We ran DFT-PBE on cubic InTl2LiF6 (space group Fm-3m, No. 225) (uniaxially strained by +2% along [001]) and found that its total energy per atom referenced to zero strain is 0.169 meV atom⁻¹ and its uniaxial tensile stress (negative in compression) is 0.213 GPa.
We ran PET-MAD-S 1.6+D3(BJ) (machine-learned potential) on monoclinic GaInPAs (space group Pm, No. 6) ((100) in-plane biaxial strain of -1.2%) and found that its total energy per atom referenced to zero strain is 2.104 meV atom⁻¹ and its mean in-plane normal stress in the tension-positive convention is -1.197 GPa.
When GeTe (R3m) is measured, the bulk modulus is 36.7 GPa (resonant ultrasound spectroscopy at room temperature). We ran SevenNet-0 (machine-learned potential) on cubic GeTe (space group Fm-3m) and found that its incompressibility is 59 GPa.
When V2Fe3CoGa2 (space group R3m) is calculated with DFT-PBEsol, the heat of formation is -0.35 eV atom⁻¹.
When monoclinic TlCu2Se2O10 (space group C2/m, No. 12) ((001) in-plane biaxial strain of -1.5%) is calculated with DFT-HSE06, the magnetic moment is 0.07 μ_B/atom.
When Pb2MoO5 (space group C2/m) is calculated with LAK, the hole eff. mass (directional harmonic avg.) is 2.077 mₑ.
When cubic InPtLi2 (space group F-43m, No. 216) is calculated with DFT-PBE, the calculated bandgap energy is 0.00 eV.
We ran DFT-PBEsol on cubic ordered Cd0.25Zn0.75Se (space group P-43m, No. 215) and found that its volume per atom is 23.8 Å^3/atom.
We ran DFT-r2SCAN on InBSb2 (space group R3m) and found that its electronic density of states near the Fermi level (within about 0.2 eV) is 0.183 states/eV per atom and its average v_F is 4.488 10⁵ m/s.
When tetragonal Bi2NdO4Br (space group P4/mmm, No. 123) is calculated with PW91, the magnetic moment is 0.37 μ_B/atom.
As measured, unstrained ZrO2 (tetragonal, P42/nmc) has a static permittivity of 26 (ceramic, 298 K, at 100 kHz). When tetragonal ZrO2 (space group P42/nmc, No. 137) (uniaxially strained by +2% along [110]) is calculated with DFT-PBEsol, the static dielectric constant is 65.4.
When monoclinic ordered Sn0.5Ge0.5S (space group Cm, No. 8) is calculated with PET-OMat-S (machine-learned potential), the lowest zone-center optical phonon frequency (negative if imaginary) is 73.66 cm-1.
When hexagonal TaGaC2 (space group P63mc, No. 186) is calculated with DFT-PBE, the CBM effective mass is 0.62 mₑ.
As measured, SnS (Pnma) has a longitudinal speed of sound of 3715 m/s (ultrasonic pulse echo), a transverse speed of sound of 1701 m/s (ultrasonic pulse echo) and a Debye temperature of 198 K (from elastic constants, ultrasonic pulse echo). We ran DFT (LDA) on rocksalt SnS (space group Fm-3m, No. 225) and found that its aggregate compressional wave velocity V_P is 4.472 km/s, its v_t (polycrystal) is 2.461 km/s and its θ_D from elastic constants is 287.3 K.
When rhombohedral Mo4ZrHfN6 (space group R3, No. 146) is calculated with BLYP, the electronic density of states near the Fermi level (within about 0.4 eV) is 0.422 states/eV per atom.
Experiment gives unstrained HfO2 (P21/c) a volume of 11.53 Å³/atom (diffraction). We ran MACE-MPA-0 (machine-learned potential) on tetragonal HfO2 (space group P42/nmc, No. 137) ((110) in-plane biaxial strain of -2%) and found that its volume per atom is 10.9 Å^3/atom.